| Crystal | Space group | observed | Theory | Result |
|---|---|---|---|---|
| cesium bismuth telluride CsBiTe<sub>2</sub> | C2/c, no. 15 | - | HSE06 hybrid DFT | theoretical minimum direct band gap 2.01 eV; theoretical SOC-corrected band gap 1.28 eV |
| Ba<sub>2</sub>SiTe<sub>2</sub>S<sub>2</sub> | P2<sub>1</sub>/m, no. 11 | - | HSE06 hybrid DFT | theoretical minimum direct band gap 2.55 eV |
| SrCu2O2 | I41/amd | optical gap 3.34 eV (at an unstated temperature, by spectroscopic ellipsometry, on a polycrystal), density 5.54 g/cm³ (single crystal, X-ray density, X-ray diffraction) | B3LYP | theoretical minimum direct band gap 3.74 eV; density 5.30 g/cm³; signed distance to the hull of all other phases (positive above) -37 meV atom⁻¹ |
| SnSiO<sub>4</sub> | I4<sub>1</sub>/amd, no. 141 | - | HSE06 hybrid DFT | theoretical minimum direct band gap 4.25 eV; theoretical SOC-corrected band gap 4.26 eV |
| double perovskite Ca<sub>2</sub>AlNbO<sub>6</sub> | - | - | HSE06 hybrid DFT | theoretical minimum direct band gap 5.17 eV; theoretical SOC-corrected band gap 5.09 eV |
| nickel titanium fluoride NiTiF<sub>8</sub> | C2/m, no. 12 | - | HSE06 hybrid DFT | theoretical minimum direct band gap 2.40 eV |
| cadmium titanium oxide Cd<sub>2</sub>TiO<sub>4</sub> | Fd-3m, no. 227 | - | HSE06 hybrid DFT | theoretical minimum direct band gap 3.93 eV; theoretical SOC-corrected band gap 3.92 eV |
| LiAgZnGeO<sub>4</sub> | Pc, no. 7 | - | HSE06 hybrid DFT | theoretical minimum direct band gap 3.07 eV; theoretical SOC-corrected band gap 2.60 eV |
| Mg6SnSe8 | Fm-3m | - | HSE06 hybrid DFT | theoretical minimum direct band gap 1.35 eV |
| InAl<sub>4</sub>Sb<sub>4</sub>As | R3m, no. 160 | - | HSE06 hybrid DFT | theoretical minimum direct band gap 1.14 eV |
| lithium magnesium niobium oxide Li<sub>3</sub>Mg<sub>2</sub>NbO<sub>6</sub> | Fddd, no. 70 | - | r2SCAN meta-GGA | theoretical minimum direct band gap 4.17 eV |
| Lu3AlO6 | R-3 | - | HSE06 hybrid DFT | theoretical minimum direct band gap 6.31 eV |
| LaY<sub>3</sub>Hf<sub>2</sub>Ta<sub>2</sub>N<sub>10</sub> | P1, no. 1 | - | r2SCAN meta-GGA | theoretical minimum direct band gap 0.92 eV |
| copper aluminum telluride CuAlTe<sub>2</sub> | Pna2<sub>1</sub>, no. 33 | CuAlTe2 (I-42d): band gap 2.06 eV (approximate) | HSE06 hybrid DFT | theoretical minimum direct band gap 2.27 eV |
| strontium bismuth telluride Sr<sub>9</sub>Bi<sub>2</sub>Te<sub>6</sub> | P2<sub>1</sub>/c, no. 14 | - | HSE06 hybrid DFT | theoretical minimum direct band gap 1.55 eV |
| indium aluminum phosphide In<sub>3</sub>AlP<sub>4</sub> | P-43m, no. 215 | In3AlP4 (alloy, P63mc): band gap 2.05 eV (nanostructure, 300 K, cathodoluminescence) | HSE06 hybrid DFT | theoretical minimum direct band gap 2.01 eV; theoretical SOC-corrected band gap 1.98 eV |
| NaMgSCl | Pnma, no. 62 | - | SCAN | theoretical minimum direct band gap 4.05 eV |
| Bi<sub>4</sub>AuMo<sub>2</sub>ReO<sub>16</sub> | P1, no. 1 | - | HSE06 hybrid DFT | theoretical minimum direct band gap 1.69 eV |
| Bi2O2S | Pnnm | - | HSE06 hybrid DFT | theoretical minimum direct band gap 1.94 eV |
| ScGaS3 | Cmc21 | - | HSE06 hybrid DFT | theoretical minimum direct band gap 2.81 eV; theoretical SOC-corrected band gap 2.76 eV |
| barium zinc tungsten oxide Ba<sub>2</sub>ZnWO<sub>6</sub> | P-3m1, no. 164 | - | HSE06 hybrid DFT | theoretical minimum direct band gap 4.40 eV |
| cesium tungsten oxide Cs<sub>16</sub>W<sub>7</sub>O<sub>29</sub> | P1, no. 1 | - | HSE06 hybrid DFT | theoretical minimum direct band gap 3.18 eV |
| Mg<sub>2</sub>GeTe<sub>4</sub> | I-4, no. 82 | - | HSE06 hybrid DFT | theoretical minimum direct band gap 1.72 eV; theoretical SOC-corrected band gap 1.24 eV |
| Ti2GeO6 | Pnnm | - | HSE06 hybrid DFT | theoretical minimum direct band gap 3.33 eV; density 4.89 g/cm³; signed distance to the hull of all other phases (positive above) 25 meV atom⁻¹ |